Calculated properties

evGW0 predicts that Ba2 Mg1 P2 in Cmc21 has a calculated band gap of 1.88 eV. r²SCAN predicts that Heusler Fe2TiGa has a density ρ of 7.19 g/cc, an energy above the lowest-energy combination of other phases of 106 meV atom⁻¹, an atomisation energy per atom of 4.39 eV per atom and a total DOS at the Fermi energy of 1.40 per eV per atom. r²SCAN predicts that Be2 Cu1 In1 S4 in I-42m has an electron DOS mass of 0.32 m_0, a hole density-of-states effective mass of 2.26 m_0, a minimum interband spacing to the next-higher band over near-edge electron states of 0.77 eV, a m*e along the lightest axis of 0.28 m_0, an electron effective mass in the heaviest direction of 0.49 m_0 and a magnitude of the exchange splitting of the conduction band edge of 0.00 eV. r²SCAN gives K2B4O5(OH)4·H2O in P-1 a total magnetic moment per atom of 0.00 μB/atom. r²SCAN predicts that a (211)-oriented surface of Ca1 Zn11 in I41/amd has a γ_surf of 1.14 J/m2. G₀W₀@r²SCAN (with r²SCAN's spin-orbit coupling added) gives ordered Mg0.5Hg0.5Te in R3m a calculated G0W0+SOC direct band gap of 0.96 eV and a calculated G0W0+SOC direct–fundamental gap difference of 0.00 eV. Measurements on In1 Se1 (3-layer polytype, R3m) find a bulk modulus of 35 GPa (ultrasonic measurement). r²SCAN gives In1 Se1 in Pnnm a K0 of 25 GPa. r²SCAN+U gives Ca2 Mn1 O6 Zr1 in P21/c a calculated band gap of 2.56 eV. HSE predicts that ordered Ge0.5Si0.5S2 in I-4 has a calculated direct band gap of 3.79 eV. r²SCAN gives a (111)-oriented surface of I6 Li1 Rb2 Y1 in Fm-3m (alternative slab cut) a γ_surf of 0.17 J/m2. r²SCAN, for its lowest face gives Mg1 Tc2 Zr3 in P4/mmm a surface formation energy per unit area of 1.04 J/m2 and a work function of 3.21 eV. HSE gives Ba1 O6 Pb1 Ti2 in I4mm a calculated band gap of 3.24 eV. r²SCAN gives Ba1 Hf1 O9 Si3 in P-6c2 a modulus of elasticity in shear of 54 GPa and an elastic modulus (E) of 139 GPa. HSE gives Al17 N3 O21 in P1 an E_f of -2.86 eV per atom. HSE predicts that Mg7ZnV8O16 in P-1 has a density ρ of 4.85 g/cc. r²SCAN gives ScTi2Pb in Cmcm a density ρ of 6.87 g/cc, an energy above the lowest-energy combination of other phases of -14 meV atom⁻¹, an atomisation energy per atom of 4.38 eV per atom and a total DOS at the Fermi energy of 0.53 per eV per atom. r²SCAN gives As2 Ba2 Ge1 in P21/c a V/N of 31.9 Å3/atom. HSE predicts that Ca3 Se4 Sn1 in P4/mmm has a valence band complexity factor Nv*K* from HSE06 of 13.9, a HSE06 hole effective mass along the lightest direction of 0.07 m_0, a minimum same-k energy spacing between the topmost valence band and the next near the valence band maximum in HSE06 of 2.49 eV, an assured hole Fermi surface complexity factor (HSE06) of 13.9 and an assured hole DOS mass mdh calculated with the HSE06 hybrid functional of 0.60 m_0. In experiments on O6 Sr1 Ta2 (Pnma), the band gap is 4.4 eV (orthorhombic). DD-r²SCANH with spin-orbit coupling predicts that O6 Sr1 Ta2 in Pnma has a calculated band gap of 5.70 eV. r²SCAN predicts that bismuth dissolved at low concentration in Co1 Ge4 Mn1 in I4/m has a solution energy of Bi of 1.27 eV, a bismuth solution energy E_sol at saturation of 1.27 eV and a misfit volume of Bi of 13.9 Å3. r²SCAN gives a (10-11)-oriented surface of Ba6 O18 Pt1 Ti5 in P3m1 (remark: may be polar) a γ_surf of 1.19 J/m2. r²SCAN predicts that a (110)-oriented surface of Er1 P1 Rh1 in I41md has a γ_surf of 1.43 J/m2. RPBE gives a (100)-oriented surface of half-Heusler ScPdBi an adsorption energy of atomic hydrogen at the GGA-RPBE level of 0.12 eV. r²SCANh gives Zn8Ti7SnN16 in P1 an E_f of -0.97 eV per atom.